First-principles data

Measurements on GaAs (F-43m) find a = 5.654 Å (zinc blende, 300 K) and a density of 5.3 g/cm³ (298 K). GGA-PBE gives gallium arsenide (GaAs) a cell length a of 5.747 angstrom, a D_calc of 5.061 g/cm^3, an average nearest-neighbor distance ⟨d_NN⟩ of 2.489 angstrom, a shortest As–X distance (X in the first shell) of 2.489 angstrom and a longest As bond length in the first coordination shell of 2.489 angstrom.
GGA-PBE gives trigonal YGaN2 (P3m1, No. 156) (at 3 GPa) a cell length a of 3.532 angstrom, a lattice constant c of 5.477 angstrom, a D_calc of 5.237 g/cm^3, an average nearest-neighbor distance ⟨d_NN⟩ of 2.031 angstrom and an average distance from the Y site to its 4 nearest neighbors of 2.201 angstrom.
GGA-PBE gives La2WS6 (R-3) (at 3 GPa) a cell length a of 6.735 angstrom, a lattice constant c of 14.64 angstrom, a D_calc of 5.665 g/cm^3, an average nearest-neighbor distance ⟨d_NN⟩ of 2.480 angstrom, a shortest La–X distance (X in the first shell) of 2.838 angstrom and a longest La bond length in the first coordination shell of 3.221 angstrom.
GGA-PBEsol gives orthorhombic YMn2GeC (Cmcm, No. 63) (spins ferromagnetic) a cell length a of 3.706 angstrom, a lattice constant b of 10.53 angstrom, a lattice constant c of 7.039 angstrom, a D_calc of 6.854 g/cm^3 and an average nearest-neighbor distance ⟨d_NN⟩ of 2.081 angstrom.
r2SCAN meta-GGA gives trigonal Ti3Mo2Cu5 (P3m1, No. 156) (at 5 GPa) a cell length a of 2.673 angstrom, a lattice constant c of 22.18 angstrom, a D_calc of 7.904 g/cm^3, an average nearest-neighbor distance ⟨d_NN⟩ of 2.602 angstrom, a shortest Cu–X distance (X in the first shell) of 2.485 angstrom and a longest Cu bond length in the first coordination shell of 2.709 angstrom.
PBE+U predicts that BaVFeO4 (Cm) has a cell length a of 19.58 angstrom, a lattice constant b of 8.559 angstrom, a lattice constant c of 5.494 angstrom and a lattice parameter β (conventional cell) of 90.10 °.
GGA-PBEsol gives orthorhombic GeSc2SeTe3 (Imm2, No. 44) (-0.75% biaxial strain in the (100) plane) a cell length a of 5.717 angstrom, a lattice constant b of 5.689 angstrom, a lattice constant c of 11.38 angstrom, a D_calc of 5.601 g/cm^3, an average nearest-neighbor distance ⟨d_NN⟩ of 2.782 angstrom and a shortest Sc–X distance (X in the first shell) of 2.669 angstrom.
PBE+U predicts that triclinic NaLiV4O8 (P-1, No. 2) has a cell length a of 6.083 angstrom, a lattice constant b of 6.089 angstrom and a lattice constant c of 10.48 angstrom.
GGA-PBE gives Pb4Zn2SeTe5 (Pm) (-1.6% biaxial strain in the (010) plane) a cell length a of 7.648 angstrom, a lattice constant b of 4.500 angstrom, a lattice constant c of 12.14 angstrom, a D_calc of 6.870 g/cm^3, an average nearest-neighbor distance ⟨d_NN⟩ of 2.842 angstrom and a shortest Zn–X distance (X in the first shell) of 2.589 angstrom.
Measurements on CoF2 (P42/mnm) find a = 4.695, c = 3.177 Å (diffraction) and a density of 4.46 g/cm³ (298 K). GGA-PBEsol predicts that rutile cobalt fluoride has a cell length a of 4.652 angstrom, a lattice constant c of 3.167 angstrom, a D_calc of 4.696 g/cm^3, an average nearest-neighbor distance ⟨d_NN⟩ of 1.994 angstrom, a shortest F–X distance (X in the first shell) of 1.994 angstrom and a longest F bond length in the first coordination shell of 2.046 angstrom.
GGA-PBEsol gives cubic BaSrZr2O6 (Fm-3m, No. 225) a cell length a of 8.317 angstrom, a D_calc of 5.811 g/cm^3, an average nearest-neighbor distance ⟨d_NN⟩ of 2.252 angstrom, a shortest Sr–X distance (X in the first shell) of 2.941 angstrom and a longest Sr bond length in the first coordination shell of 2.941 angstrom.
Experiment gives SmCoGa (Pnma) a = 6.868, b = 4.493, c = 7.253 Å (diffraction, on the paper's own axes). GGA-PBE predicts that orthorhombic SmCoGa (Pnma, No. 62) has a cell length a of 8.170 angstrom, a lattice constant b of 4.119 angstrom and a lattice constant c of 7.626 angstrom.
PBE+U gives RbNiSnO4 (Pnma) a cell length a of 7.619 angstrom, a lattice constant b of 6.322 angstrom and a lattice constant c of 9.593 angstrom.
GGA-PBE predicts that TiSi2O6 (C222) (at 4 GPa) has a cell length a of 5.138 angstrom, a lattice constant b of 9.357 angstrom, a lattice constant c of 5.829 angstrom, a D_calc of 2.370 g/cm^3 and an average nearest-neighbor distance ⟨d_NN⟩ of 1.645 angstrom.
GGA-PBEsol gives monoclinic Hf4AgCu (C2/m, No. 12) (-2% uniaxial strain along [001]) a cell length a of 11.88 angstrom, a lattice constant b of 3.168 angstrom, a lattice constant c of 6.224 angstrom, a D_calc of 13.00 g/cm^3, an average nearest-neighbor distance ⟨d_NN⟩ of 2.867 angstrom and a shortest Cu–X distance (X in the first shell) of 2.849 angstrom.
GGA-PBEsol gives SnSi3CGe3 (Cm) a cell length a of 12.55 angstrom, a lattice constant b of 3.779 angstrom, a lattice constant c of 6.650 angstrom, a D_calc of 4.623 g/cm^3, an average nearest-neighbor distance ⟨d_NN⟩ of 2.196 angstrom and a lattice parameter β (conventional cell) of 99.64 °.
GGA-PBEsol predicts that cubic potassium chromium trifluoride has a cell length a of 4.123 angstrom, a D_calc of 3.508 g/cm^3, an average nearest-neighbor distance ⟨d_NN⟩ of 2.232 angstrom, a shortest F–X distance (X in the first shell) of 2.062 angstrom and a longest F bond length in the first coordination shell of 2.062 angstrom.
rev-vdW-DF2 gives PbGeS2 (Pmc21) (-0.5% uniaxial strain along [100]) a cell length a of 3.904 angstrom, a lattice constant b of 4.291 angstrom, a lattice constant c of 11.13 angstrom, a D_calc of 6.129 g/cm^3, an average nearest-neighbor distance ⟨d_NN⟩ of 2.508 angstrom and a shortest S–X distance (X in the first shell) of 2.361 angstrom.
GGA-PBEsol gives monoclinic Ti4GeSi7 (C2, No. 5) (-1.5% uniaxial strain along [001]) a cell length a of 4.806 angstrom, a lattice constant b of 8.232 angstrom, a lattice constant c of 8.403 angstrom, a D_calc of 4.602 g/cm^3, an average nearest-neighbor distance ⟨d_NN⟩ of 2.501 angstrom and a shortest Si–X distance (X in the first shell) of 2.473 angstrom.
Experiment gives YCr6Ge6 (P6/mmm) a = 5.169, c = 8.279 Å (HfFe6Ge6-type, powder X-ray diffraction). GGA-PBE gives hexagonal YCr6Ge6 (P6/mmm, No. 191) a cell length a of 5.107 angstrom and a lattice constant c of 8.317 angstrom.
When unstrained TaB2 (AlB2 type, P6/mmm) is measured, a = 3.08, c = 3.27 Å. When unstrained TaB2 (P6/mmm) is measured, the density is 12.58 g/cm³. GGA-PBE predicts that hexagonal tantalum diboride (-0.75% biaxial strain in the (0001) plane) has a cell length a of 3.074 angstrom, a lattice constant c of 3.350 angstrom, a D_calc of 12.27 g/cm^3, an average nearest-neighbor distance ⟨d_NN⟩ of 1.997 angstrom, a shortest Ta–X distance (X in the first shell) of 2.440 angstrom and a longest Ta bond length in the first coordination shell of 2.440 angstrom.
PBE+U gives orthorhombic CsAlMnO4 (Imm2, No. 44) a cell length a of 5.607 angstrom, a lattice constant b of 9.150 angstrom and a lattice constant c of 10.20 angstrom.
GGA-PBE predicts that Ga5AlN6 (Cm) (at 2.5 GPa) has a cell length a of 11.75 angstrom, a lattice constant b of 3.188 angstrom, a lattice constant c of 7.576 angstrom, a D_calc of 5.573 g/cm^3, an average nearest-neighbor distance ⟨d_NN⟩ of 1.936 angstrom and a shortest Ga–X distance (X in the first shell) of 1.948 angstrom.
PBE+D3(BJ) predicts that tetragonal Ca2CdSnF8 (P4mm, No. 99) has a cell length a of 4.325 angstrom, a lattice constant c of 9.595 angstrom, a D_calc of 4.287 g/cm^3 and an average nearest-neighbor distance ⟨d_NN⟩ of 2.232 angstrom.